[r2SCAN] BaSi2 (space group P6/mmm): a-axis length = 4.114 Å, length of lattice vector c = 5.117 Å, volumetric mass density = 4.285 g cm⁻³, mean distance to the closest neighbouring atom = 2.747 Å, average distance between Ba and its 12 nearest neighbours = 3.491 Å; vs measured: a = 4.39, c = 4.83 Å (diffraction); BaSi2 (orthorhombic BaSi2 type, Pnma): density = 3.54 g/cm³
[PBEsol] Co2 Ta1 (space group Fd-3m): a-axis length = 6.638 Å, volumetric mass density = 13.57 g cm⁻³, mean distance to the closest neighbouring atom = 2.482 Å, average distance between Ta and its 16 nearest neighbours = 2.783 Å; vs measured: a = 6.761 Å (C15, 298 K); Co2 Ta1 (α, MgZn2 type, P63/mmc): density = 12.73 g/cm³ (X-ray density, X-ray diffraction)
[r2SCAN] Co1 Ni1 (space group P4/nmm): a-axis length = 2.470 Å, length of lattice vector c = 6.963 Å, volumetric mass density = 9.193 g cm⁻³, mean distance to the closest neighbouring atom = 2.460 Å, average distance between Co and its 12 nearest neighbours = 2.464 Å
[HSE06] Al4 S1 Se3 Te2 (space group Cm): a-axis length = 12.73 Å, lattice parameter b = 7.258 Å, length of lattice vector c = 7.268 Å, volumetric mass density = 3.735 g cm⁻³, mean distance to the closest neighbouring atom = 2.398 Å, β angle of the conventional unit cell = 123.2 degrees
[HSE06+D3] LaFI2, sheet, two layers, turned 180°, I over F: a-axis length = 4.288 Å, mean distance to the closest neighbouring atom = 2.899 Å, vertical distance between the top and bottom atoms = 12.45 Å, spacing d between monolayer centers in the bilayer = 8.013 Å
[PBEsol] Co4 Ni1 Pt1 (space group P6/mmm): a-axis length = 3.979 Å, length of lattice vector c = 4.974 Å, volumetric mass density = 11.92 g cm⁻³, mean distance to the closest neighbouring atom = 2.360 Å, average distance between Co and its 11 nearest neighbours = 2.504 Å
[r2SCAN] Rh1 V2 (space group C2/m): a-axis length = 9.496 Å, lattice parameter b = 2.983 Å, length of lattice vector c = 5.974 Å, volumetric mass density = 8.472 g cm⁻³, mean distance to the closest neighbouring atom = 2.517 Å, β angle of the conventional unit cell = 108.4 degrees
[r2SCAN] Ge1 Mg1 P2 (space group R3m): a-axis length = 3.964 Å, length of lattice vector c = 19.81 Å, volumetric mass density = 2.937 g cm⁻³, mean distance to the closest neighbouring atom = 2.336 Å, average distance between Mg and its 4 nearest neighbours = 2.473 Å; vs measured: Ge1 Mg1 P2 (sphalerite, F-43m): density = 2.92 g/cm³ (298 K, X-ray)
[PBEsol] Co1 Ti1 (space group Pm-3m): a-axis length = 2.937 Å, volumetric mass density = 7.002 g cm⁻³, mean distance to the closest neighbouring atom = 2.543 Å, average distance between Ti and its 8 nearest neighbours = 2.543 Å; vs measured: a = 2.994 Å (bcc, 298 K)
[PBEsol] Ag1 Bi1 Sr1 (space group P6_3mc): a-axis length = 4.884 Å, volumetric mass density = 7.933 g cm⁻³, mean distance to the closest neighbouring atom = 3.015 Å, average distance between Ag and its 3 nearest neighbours = 2.877 Å
[r2SCAN] V1 W3 (space group Immm): a-axis length = 3.130 Å, lattice parameter b = 4.425 Å, length of lattice vector c = 8.820 Å, volumetric mass density = 16.38 g cm⁻³, mean distance to the closest neighbouring atom = 2.700 Å, average distance between V and its 8 nearest neighbours = 2.703 Å
[PBEsol] P1 Sb1 Zn1 (space group R3m): a-axis length = 3.675 Å, length of lattice vector c = 15.29 Å, volumetric mass density = 6.078 g cm⁻³, mean distance to the closest neighbouring atom = 2.589 Å, average distance between Zn and its 3 nearest neighbours = 2.498 Å
[r2SCAN] MnP-type PtSi: a-axis length = 5.607 Å, lattice parameter b = 3.611 Å, length of lattice vector c = 5.957 Å, volumetric mass density = 12.29 g cm⁻³, mean distance to the closest neighbouring atom = 2.416 Å, average distance between Pt and its 10 nearest neighbours = 2.679 Å; vs measured: a = 5.61, b = 3.6, c = 5.95 Å (powder, X-ray diffraction, on the paper's own axes), density = 12.394 g/cm³ (MnP type, X-ray density)
[HSE06+D3] Mg1 O6 Si2 Sn1, free-standing 2D crystal, 2L, parallel, top-layer Sn over bottom-layer Mg: a-axis length = 4.743 Å, mean distance to the closest neighbouring atom = 1.822 Å, vertical distance between the top and bottom atoms = 10.21 Å, spacing d between monolayer centers in the bilayer = 6.629 Å
[PBEsol] MoSi2-type Au2Al (space group I4/mmm): a-axis length = 3.331 Å, length of lattice vector c = 8.731 Å, volumetric mass density = 14.43 g cm⁻³, mean distance to the closest neighbouring atom = 2.724 Å, average distance between Al and its 14 nearest neighbours = 2.936 Å
[r2SCAN] Ag2SnP2 (space group P-3m1): a-axis length = 3.979 Å, length of lattice vector c = 7.150 Å, volumetric mass density = 6.715 g cm⁻³, mean distance to the closest neighbouring atom = 2.643 Å, average distance between P and its 7 nearest neighbours = 2.708 Å
[r2SCAN+D3(BJ)] TaSe2, sheet, two layers, parallel, Se over a deeper Se: a-axis length = 3.488 Å, mean distance to the closest neighbouring atom = 2.591 Å, vertical distance between the top and bottom atoms = 9.545 Å, spacing d between monolayer centers in the bilayer = 6.280 Å
[r2SCAN] Cr2 Te4 Ti1 (space group C2/m): a-axis length = 14.47 Å, lattice parameter b = 3.960 Å, length of lattice vector c = 7.068 Å, volumetric mass density = 6.186 g cm⁻³, mean distance to the closest neighbouring atom = 2.759 Å, β angle of the conventional unit cell = 118.6 degrees
[PBEsol] Co1 Cr1 Fe2 (space group I-4m2) (remark: doubtful): a-axis length = 3.460 Å, length of lattice vector c = 6.908 Å, volumetric mass density = 8.940 g cm⁻³, mean distance to the closest neighbouring atom = 2.444 Å, average distance between Co and its 12 nearest neighbours = 2.445 Å
[r2SCAN] LaSO (space group Cmce): a-axis length = 13.25 Å, lattice parameter b = 5.944 Å, length of lattice vector c = 5.939 Å, volumetric mass density = 5.308 g cm⁻³, mean distance to the closest neighbouring atom = 2.289 Å, average distance from S to the nearest atom = 2.093 Å; vs measured: a = 13.215, b = 5.943, c = 5.938 Å (diffraction, on the paper's own axes)
[r2SCAN] VNiSi (space group P63/mmc): a-axis length = 3.967 Å, length of lattice vector c = 5.199 Å, volumetric mass density = 6.456 g cm⁻³, mean distance to the closest neighbouring atom = 2.393 Å, average distance between Ni and its 3 nearest neighbours = 2.290 Å
[r2SCAN] SrNi2Ge (space group Pmmn): a-axis length = 4.087 Å, lattice parameter b = 6.599 Å, length of lattice vector c = 5.654 Å, volumetric mass density = 6.046 g cm⁻³, mean distance to the closest neighbouring atom = 2.534 Å, average distance between Ge and its 6 nearest neighbours = 2.386 Å
[PBEsol] Fe6 Mn1 Pt1 (space group Pmm2): a-axis length = 2.840 Å, lattice parameter b = 4.088 Å, length of lattice vector c = 8.071 Å, volumetric mass density = 10.37 g cm⁻³, mean distance to the closest neighbouring atom = 2.426 Å, average distance between Fe and its 8 nearest neighbours = 2.470 Å
[PBEsol] Al1 Co2 Ga1 Ni2 Ti2 (space group P-4m2): a-axis length = 4.088 Å, length of lattice vector c = 5.792 Å, volumetric mass density = 7.338 g cm⁻³, mean distance to the closest neighbouring atom = 2.502 Å, average distance between Co and its 8 nearest neighbours = 2.505 Å